Simulation summary

crystal & symmetry & system & observed & theory & remark & result \\
\hline
In₂Ga₂SSe₃ & Cm & - & - & DFT (r2SCAN) & doubtful: it includes the strain energy of another functional's geometry & formation energy -0.7 eV per atom \\
Sb4S3Se3 & Pmc21 & - & Sb4S3Se3 (alloy, Pnma): band gap 1.33 eV (nanostructure, optical absorption) & PBE0@PBE & - & calculated smallest direct gap 2.046 eV \\
BiVO4 & P4/nbm & (100) surface, 11.2 Å film & - & DFT (PBEsol) & - & surface energy 0.2 J/m² \\
PtPd2NiSi4 & Pm & neutral Pd-on-Pt antisite (site 1 of 2), 32-atom cell, from the pure elements & - & vdW-DF2 & doubtful: it includes the strain energy of another functional's geometry & formation energy 0.3 eV \\